Computed values

crystal & space group & system & functional & remark & computed bandgap [eV] & experiment \\
\hline
low quartz (silicon dioxide) & - & +2% uniaxial strain along [0001] & PBE0@PBE & - & 8.39 & unstrained SiO2 (α-quartz, P3121): band gap 8.9 eV \\
potassium bismuth zirconium oxide KBiZr2O6 & Pmm2 & +1.2% uniaxial strain along [010] & PBE0@PBE & - & 5.44 & - \\
WMoSe2Te2 & P3m1 & +0.75% uniaxial strain along [11-20] & RPBE & - & 0.55 & - \\
cubic strontium zirconium oxide & Pm-3m & +3% biaxial strain in the (111) plane & PBE & - & 2.93 & - \\
Ruddlesden-Popper strontium orthostannate & I4/mmm & +1% biaxial strain in the (100) plane & B3LYP & - & 4.76 & unstrained Sr2SnO4 (Cmce): optical gap 4.6 eV (roughly, at an unstated temperature, by optical absorption) \\
CoCu intermetallic & Pmm2 & +1.5% biaxial strain in the (001) plane & LAK & - & 0.00 & - \\
HAlO2 & - & sheet & HSEsol & doubtful: the run may have ended in a false, metastable or unconverged electronic or spin state & 5.81 & - \\
ScInGa2O6 & P3m1 & at 2 GPa & GW (G₀W₀@PBE) & - & 3.45 & - \\
baddeleyite-type hafnium dioxide & - & -1% biaxial strain in the (001) plane & HSE06@PBE & - & 5.89 & unstrained HfO2 (monoclinic, P21/c): band gap 5.8 eV \\
zinc-blende ZnS & F-43m & - & MS2 & - & 2.48 & band gap 3.54 eV (zincblende, 300 K, direct) \\
lanthanum silver copper arsenide La2AgCuAs4 & P-4m2 & on the lattice of La2AgCuSb4 & LAK & - & 0.00 & - \\
Al6TeS2Se3 & - & sheet & HSE06@PBE & - & 2.72 & - \\